First-principles data

Ni<sub>4</sub>PtFeMn<sub>4</sub>, (110) film, about 9 Å thick (on the ordered crystal's own axes), with Pd for the outermost Mn / DFT (PBEsol) / mean NN distance: 2.443 angstrom / vertical height h between the lowest and highest atoms: 8.202 angstrom / substituent–host NN distance in the slab: 2.543 angstrom
L12 InAg<sub>3</sub>(111) surface, 9.6 Å film / DFT (r2SCAN) (remark: doubtful: the k-mesh, or the interpolation on it, may be too coarse) / density of states N(E) averaged over approximately E<sub>F</sub> ± 0.2 eV: 0.406 states/eV per atom
monoclinic ordered In<sub>0.125</sub>Ga<sub>0.875</sub>P<sub>0.625</sub>As<sub>0.375</sub> in Cm / GFN1-xTB (tight binding) / Hill-averaged shear modulus G<sub>H</sub>: 34.76 GPa / Young's modulus E in the Hill approximation: 88.71 GPa / ν<sub>VRH</sub>: 0.276 / calculated Vickers hardness (empirical relation): 5.248 GPa
monoclinic Nb<sub>4</sub>Ta<sub>2</sub>Si<sub>5</sub> in C2/c, neutral Nb on the Ta site (Nb<sub>Ta</sub>), 44-atom cell / SOGGA / density of states N(E) averaged over approximately E<sub>F</sub> ± 0.4 eV: 0.512 states/eV per atom
TiW6 in R-3m / DFT (r2SCAN) / density of states N(E) averaged over approximately E<sub>F</sub> ± 0.4 eV: 0.448 states/eV per atom
monoclinic PdTa<sub>2</sub>S<sub>6</sub> in C2/m / HSE06+D3(BJ) / volume per atom: 18.2 Å³/atom; vs expt.: volume = 19.25 Å³/atom (diffraction)
Ga4Se4TeS in Pmm2 / evGW0@PBEsol / theoretical energy gap: 2.96 eV
monoclinic WFe<sub>3</sub>B<sub>4</sub> in Pc / DFT (PBEsol) / volume per atom: 8.6 Å³/atom
tetragonal TaHfN(100) surface in P4/nmm, 4.9 Å film / hybrid DFT (HSE06) / theoretical energy gap: 0.00 eV
monoclinic Sc<sub>6</sub>As<sub>5</sub>Se in C2/m / r2SCAN-L / theoretical energy gap: 0.00 eV
tetragonal Ga<sub>9</sub>Zr<sub>2</sub>Y in P4/mmm, Zr-site Ti (Ti<sub>Zr</sub>), 1 in 4 / DFT (r2SCAN) / length of lattice vector a: 4.112 angstrom / lattice parameter c: 12.40 angstrom / mean dopant-site bond length (CN = 12): 2.856 angstrom / relative variation of the volume per atom: -1.421 %
monoclinic ordered InSe<sub>0.75</sub>S<sub>0.25</sub> in P2/m, sheet, 2 layers / rVV10 / theoretical minimum direct energy gap: 0.907 eV
monoclinic ordered W<sub>0.5</sub>Mo<sub>0.5</sub>S<sub>2</sub> in Cm, sheet, 1 layer / PBEsol+DMFT / largest long-lived d-shell local moment in the paramagnetic state: 0.000 μ_B / highest instantaneous on-site magnetic moment of the d electrons: 1.720 μ_B
SrCdSbBr in R-3m, As substituting for Sb, 1 in 8 / r2SCAN+D3(BJ) / substitution energy E<sub>sub</sub>: -0.23 eV
rhombohedral ordered In<sub>0.25</sub>Al<sub>0.75</sub>P<sub>0.25</sub>As<sub>0.75</sub>(11-20) surface in R3m, 10.1 Å film / DFT (r2SCAN) / valence band maximum below the vacuum level: 5.58 eV
monoclinic As<sub>2</sub>Se<sub>3</sub> in P2<sub>1</sub>/c, As-site Ga (Ga<sub>As</sub>) (site 1 of 2), 1 in 16 / r2SCAN+D3(BJ) / length of lattice vector a: 4.293 angstrom / lattice parameter b: 10.08 angstrom / lattice parameter c: 12.94 angstrom / mean dopant-site bond length (CN = 3): 2.391 angstrom / relative variation of the volume per atom: 0.655 %
hexagonal In<sub>5</sub>CuNi<sub>6</sub> in P-6m2, In-site Zn (Zn<sub>In</sub>) (site 2 of 4), 1 in 15 / DFT (LDA) / density of states N(E) averaged over approximately E<sub>F</sub> ± 0.4 eV: 0.588 states/eV per atom
orthorhombic CuRb<sub>2</sub>Cl<sub>2</sub>Br<sub>2</sub>(001) surface in Cmce, 10.7 Å film / DFT (PBEsol) / maximum spin magnetic moment on a single atom: 0.475 μ_B
monoclinic WSi<sub>7</sub>C<sub>8</sub> in Pm, C-site B (B<sub>C</sub>) (site 2 of 8), 1 in 16 / DFT (PBEsol) / substitution energy E<sub>sub</sub>: 1.10 eV
Mo5Se9Te in Cm, sheet, 1 layer / DFT (LDA) / theoretical energy gap: 1.44 eV; vs expt.: MoSe1.8Te0.2 (alloy, P63/mmc): optical gap = 1.49 eV (1 layer, photoluminescence peak)
monoclinic ordered Cd<sub>0.6</sub>Hg<sub>0.4</sub>Te in Cm / vdW-DF2 / theoretical HOMO-LUMO gap: 0.025 eV
monoclinic VRb<sub>2</sub>F<sub>2</sub>Cl<sub>4</sub>(110) surface in C2/m, 11.2 Å film / DFT (r2SCAN) / CBM depth below vacuum: 5.23 eV
monoclinic Ga2SeSTe in #9 / SG4 / volume per atom: 26.4 Å³/atom
trigonal InNiLa in P31m, Ni-site Co (Co<sub>Ni</sub>) (6-fold site), 1 in 9 / HISS / density of states N(E) averaged over approximately E<sub>F</sub> ± 0.4 eV: 0.560 states/eV per atom